Calculated properties

compound  symmetry  system  functional  remark  result  measured
MnAu2  No. 139  (001) in-plane biaxial strain of +1.5%  PBE  -  density of states N(E) averaged over approximately EF ± 0.2 eV 0.313 states/eV per atom; mean carrier speed at the Fermi energy 8.276 10⁵ m/s; spin polarisation near the Fermi level -1.52 %; largest single-site spin moment (m_max) 4.291 Bohr magnetons  unstrained MnAu2 (tetragonal, I4/mmm): ordered moment = 3.04 μB (for Mn, 290 K)
MgSnGe2Sb4  No. 8  ε_[010] = +3%, uniaxial  LDA  -  density of states N(E) averaged over approximately EF ± 0.2 eV 0.410 states/eV per atom; axial stress under uniaxial loading (tensile positive) 2.369 GPa  -
HfTaNbC3  No. 156  ε_[0001] = -3%, uniaxial  r2SCAN+rVV10  -  density of states N(E) averaged over approximately EF ± 0.2 eV 0.238 states/eV per atom  -
Fe2OSe  No. 119  -  LDA  not the ground state  density of states N(E) averaged over approximately EF ± 0.2 eV 1.083 states/eV per atom; mean carrier speed at the Fermi energy 1.300 10⁵ m/s  -
CoNiGeSi  No. 11  -  r²SCAN  -  density of states N(E) averaged over approximately EF ± 0.2 eV 0.334 states/eV per atom  -
rocksalt InP  -  -  LDA  -  density of states N(E) averaged over approximately EF ± 0.2 eV 0.517 states/eV per atom; mean carrier speed at the Fermi energy 7.740 10⁵ m/s; GH 43.94 GPa; Hill-averaged Young's modulus 113.3 GPa; single-crystal elastic constant C11 184.0 GPa; single-crystal elastic constant C12 42.12 GPa  InP (F-43m): shear modulus = 34.3 GPa (isotropic average of measured elastic constants), Young's modulus = 89 GPa
HfZrTiN3  No. 156  +1% (0001) biaxial strain, out-of-plane dimension fixed  PBE  -  density of states N(E) averaged over approximately EF ± 0.2 eV 0.351 states/eV per atom  -
Pt2PdNiSi4  No. 6  -  PBE  -  density of states N(E) averaged over approximately EF ± 0.2 eV 0.283 states/eV per atom  -